Simulation summary

formula, space group, system, theory, result, measured
Ni2Pt2B, P63/mmc, -, r²SCAN, energy of formation -0.11 eV/atom, -
intermetallic Ba4Cu5Ag, Amm2, -, r²SCAN, energy of formation -0.03 eV/atom, -
potassium niobium nitride (KNb2N3), R-3m, -, r²SCAN, bulk modulus 180 GPa, -
intermetallic Th4AgHg, I422, -, r2SCAN+rVV10, theoretical band gap 0.00 eV, -
CoAl3, C2/m, -, r²SCAN, energy of formation -0.36 eV/atom, CoAl3 (phase not stated): formation enthalpy -36.4 kcal/mol (298 K)
CNTi2, P63/mmc, -, r²SCAN, shear modulus 188 GPa; Young's modulus 458 GPa, "CNTi2 (alloy, Fm-3m): Young's modulus 430 GPa (sound velocity)"
intermetallic VCoNi2(010), Cmcm, -, r²SCAN, surface energy 2.53 J/m2, -
SeO2 (selenium dioxide), P21, -, G₀W₀@r2SCAN (with r2SCAN's spin-orbit coupling added), theoretical least direct gap by G0W0 with spin-orbit coupling 5.48 eV; theoretical excess of the least direct gap over the band gap by G0W0 with spin-orbit coupling 0.43 eV, -
KO12RbTa2Te2, C2221, "neutral v_O defect, O-rich conditions", HSE06, defect formation energy 2.27 eV, -
intermetallic Lu3ScAl8, R3m, -, "r2SCAN, from the Fermi surface", mean plasma frequency 4.09 eV, -
Ca5Al2, Ibam, -, r²SCAN, bulk modulus 29 GPa, -
intermetallic ScZrBi2, Pnnm, -, r2SCAN+rVV10, shear modulus 42 GPa; Young's modulus 106 GPa, -